Bi3Ga3Au4 in P3m1 by PBEsol -> average volume per atom 23.0 Å³ per atom
Cs2InH5 in P4/mmm by r2SCAN -> Debye temperature from elastic wave velocities 212.0 K
Al5In2As4Sb3 in R3m, constrained to the Ga2Al5As4Sb3 lattice by HSE06 -> theoretical E_g 0.50 eV
ScRb2SbTe4 in P2/m by r2SCAN -> bulk modulus B 30 GPa
ZrHfSe4 in P2/m by HSE06 -> theoretical E_g 1.06 eV
HgZn6Te7 in R3m by r2SCAN -> reciprocal of the direction-averaged inverse hole effective mass 0.282 m_e
GaZnF5 in Immm, uniaxial strain ∥ [100]: +1.5% by PBEsol (remark: doubtful: two programs disagree under PBEsol) -> total energy per atom referenced to zero strain 1.838 meV atom⁻¹
C11H8BrN3O in P-1 by rVV10 -> average volume per atom 10.4 Å³ per atom [experiment: volume = 11.07 Å³/atom (298 K, diffraction)]